Compound & Symmetry & System & Method & Remark & Result & lab value \\
\hline
Ba3SnO & Imma & - & MACE-MPA-0 (machine-learned potential) & - & heat of formation -1.45 eV atom⁻¹ & - \\
Br$_6$Ca$_2$InK & R3 & lattice parameters set to KSr$_2$InBr$_6$ values & B1WC & - & calculated E$_g$^dir 4.688 eV & - \\
As$_3$Ga$_2$In & C222$_1$ & - & r2SCAN & - & heat of formation -0.42 eV atom⁻¹ & - \\
Sn3Se4Te2 & P3m1 & - & HSE06+D3(BJ) & - & average volume per atom 26.4 Å³ per atom & - \\
Cu$_6$MoTi & P4/mmm & - & PET-OMat-S (machine-learned potential) & - & heat of formation 0.19 eV atom⁻¹ & - \\
MgZnO2 & P-4m2 & - & PBEsol & - & average volume per atom 11.8 Å³ per atom & - \\
V5Cr & P4/mmm & on the lattice of Ta5Cr & PBEsol & doubtful & net magnetic moment μ 0.00 Bohr magnetons per atom & - \\
In7As3Sb4 & R3m & - & PBEsol & without LO-TO splitting & highest phonon wavenumber at q = 0 (without LO–TO splitting) 207 cm⁻¹ & - \\
Mg3CdO4 & Cmmm & at 5 GPa & BEEF-vdW & - & average volume per atom 10.5 Å³ per atom & - \\
BaCaZnBi2 & Cmc21 & +0.5% biaxial strain in the (001) plane & HSE06 & - & calculated VBM–CBM gap 0.42 eV & - \\
Al$_6$CoGe$_2$ & P$\bar{6}$2m & - & r2SCAN & - & density ρ 4.287 g/cm^3; mean distance to the closest neighbouring atom 2.464 angstrom; lattice parameter a 6.609 angstrom; lattice constant c 3.749 angstrom; average nearest-neighbor distance at the 9-coordinate Ge site 2.735 angstrom & - \\
CuPdSnZr & F$\bar{4}$3m & - & PET-MAD-S 1.6 (machine-learned potential) & - & incompressibility 133 GPa & - \\
AsB$_4$PSb$_2$ & Pmm2 & P = 3 GPa & PBEsol & without LO-TO splitting & highest phonon wavenumber at q = 0 (without LO–TO splitting) 715 cm⁻¹ & - \\
Ge$_3$PbSi$_3$Sn & Pm & +1.6% (001) biaxial strain, out-of-plane dimension fixed & PBEsol0 & - & calculated VBM–CBM gap 0.82 eV & - \\
As$_2$In$_3$P & Imm2 & - & LDA & - & heat of formation -0.20 eV atom⁻¹ & - \\
aluminum oxide & R3m & under biaxial strain of -1.5% in the (0001) plane & PBEsol & without LO-TO splitting & highest phonon wavenumber at q = 0 (without LO–TO splitting) 912 cm⁻¹ & unstrained Al2O3 (corundum, R-3c): highest zone-centre phonon = 751 cm⁻¹ (ceramic, Raman backscattering) \\
MgO$_2$Sr & P4/mmm & - & WC & - & effective mass of electrons 0.27 m_e & - \\
C$_3$MoNbTa$_2$ & R3m & - & PBEsol & - & calculated VBM–CBM gap 0.00 eV & - \\
SeTe$_3$W$_2$ & Cm & - & optB88-vdW & doubtful: it includes the strain energy of another functional's geometry & heat of formation -0.08 eV atom⁻¹ & - \\
MoSSe & Cm & - & LDA & - & average volume per atom 18.3 Å³ per atom & - \\
CuPdNi2 & P2/m & - & PBEsol & - & net magnetic moment μ 0.33 Bohr magnetons per atom & - \\
W2Ta3 & C2/m & - & PBEsol & - & average volume per atom 16.7 Å³ per atom & - \\
Mg2V2Zr & I4/mmm & - & PET-OMAD-S (machine-learned potential) & not the ground state & lowest q = 0 optical phonon frequency ν$_{opt}$ (minus sign if imaginary) 73.49 cm⁻¹ & - \\
Ga2AlSb3 & P3m1 & - & TASK & - & calculated VBM–CBM gap 0.98 eV & - \\